First-principles data

| compound | symmetry | case | method | result | observed |
|---|---|---|---|---|---|
| C7H5Br2NO2 | #2 | +1.5% uniaxial strain along [001] | HSE06+D3(BJ) | V/N 12.3 Å³ per atom | unstrained C7H5Br2NO2 (P-1): volume 12.35 Å³/atom (293 K, diffraction) |
| FeCo4Pt | #191 | +4.5% shear strain between [0001] and [11-20] | HISS | density of states within about 0.2 eV of the Fermi energy 0.264 states/eV per atom; spin polarization ratio near the Fermi energy -22.26 %; largest on-site spin moment 3.364 μ_B | - |